Simulation summary

monoclinic C4H4N8O2 (No. 14), -2.4% [001] uniaxial strain | r2SCAN | conduction-band effective mass 4.70 mₑ
tetragonal BaCa2GaO4F (No. 140), -2% isotropic strain within the (001) plane | PBEsol | strain energy per atom 8.050 meV per atom | mean biaxial stress (tension positive) -4.643 GPa
Mn2NiZn3 (P4/mmm) | MACE-MPA-0 (machine-learned potential) | modulus of rigidity (Hill average) 54.00 GPa | E_Hill 139.8 GPa | elastic constant C11 177.0 GPa | elastic constant C12 54.80 GPa | elastic constant C13 106.6 GPa | elastic constant C33 133.5 GPa
orthorhombic Ba3Fe2CuO8 (No. 47) | PBEsol | volume 12.7 Å³/atom
tetragonal ZrPt6Ag (No. 123), (001) biaxial strain, ε_∥ = +2.4%, ε_⊥ = 0 | WC | N(E) within ~0.2 eV of E_F 0.949 states/eV per atom
trigonal InSbSSe2 (No. 156) | PET-OMAD-S+D3(BJ) (machine-learned potential) (remark: without LO-TO splitting) | highest optical phonon frequency at Γ 236 cm^-1
CoBr3 (C2/m) | RS-DDH | computed VBM–CBM gap 2.23 eV
Ga4AlSb5 (Cm), +1.6% biaxial strain in the (11-20) plane, other dimensions held | r2SCAN | mean NN distance 2.682 Å | minimum first-shell distance around Ga 2.681 Å | longest center-to-vertex distance in the Ga coordination polyhedron 2.698 Å
Ca2In6Cd (P-3m1) | r2SCAN | volume 26.5 Å³/atom
orthorhombic Mg4NiRhCo2Sb4 (No. 23) | PBEsol | lattice constant a 5.959 Å | cell parameter along the b axis 5.963 Å | c lattice constant 12.31 Å | calculated density 6.556 g/cm3 | mean NN distance 2.621 Å
rhombohedral LaGaO3 (R-3c), at 3 GPa | SCAN0 | computed lowest direct bandgap 7.015 eV [measured: LaGaO3 (Pnma) at ambient pressure: band gap 4.4 eV]
Ti3IrCo2 (P-3m1), +1% uniaxial strain along [1-100] | r2SCAN | magnetization M 0.44 μB/atom